MoO(PO<sub>4</sub>) (Cc), transition: Néel by HSE06 fit to orders -> molecular-field Néel point (HSE06 fit to ordered spin states) 26 K, Weiss temperature θ from exchange constants fitted to HSE06 spin-configuration energies -30 K, magnon bandwidth W from a fit to HSE06 energies of magnetic configurations 14 meV, spin-wave velocity (HSE06, total-energy mapping) 7.0 km s⁻¹ [observed: MoO(PO4) (P4/n): Curie-Weiss temperature = -4 K (give or take 1, in the basal plane, from the magnetic susceptibility, on a single crystal)]
SrCo<sub>2</sub>V<sub>2</sub>O<sub>8</sub> (I4<sub>1</sub>cd), transition: Néel by HSE06 fit to orders -> molecular-field Néel point (HSE06 fit to ordered spin states) 54 K, Weiss temperature θ from exchange constants fitted to HSE06 spin-configuration energies -43 K
KNa<sub>2</sub>FeO<sub>3</sub> (Pnma), transition: Néel by HSE06 fit to orders -> molecular-field Néel point (HSE06 fit to ordered spin states) 595 K, Weiss temperature θ from exchange constants fitted to HSE06 spin-configuration energies -606 K, magnon bandwidth W from a fit to HSE06 energies of magnetic configurations 61 meV, spin-wave velocity (HSE06, total-energy mapping) 28.6 km s⁻¹
TlPdF<sub>6</sub> (P2<sub>1</sub>/c), transition: Néel by HSE06 fit to orders -> molecular-field Néel point (HSE06 fit to ordered spin states) 17 K, Weiss temperature θ from exchange constants fitted to HSE06 spin-configuration energies -13 K, magnon bandwidth W from a fit to HSE06 energies of magnetic configurations 10 meV, spin-wave velocity (HSE06, total-energy mapping) 5.9 km s⁻¹
BiMnVO<sub>5</sub> (P-1), transition: Néel by HSE06 fit to orders (remark: from a doubtful fit) -> molecular-field Néel point (HSE06 fit to ordered spin states) 14 K, Weiss temperature θ from exchange constants fitted to HSE06 spin-configuration energies -7 K, magnon bandwidth W from a fit to HSE06 energies of magnetic configurations 2 meV, spin-wave velocity (HSE06, total-energy mapping) 0.8 km s⁻¹